Computed values

Crystal	Symmetry	Functional	Volume [Å³/atom]	observed
antifluorite Li2Te	Fm-3m	PBE	23.0	volume = 22.93 Å³/atom (diffraction)
Hf2SnSiO8	I-4m2	SevenNet-0 (machine-learned potential)	12.2	-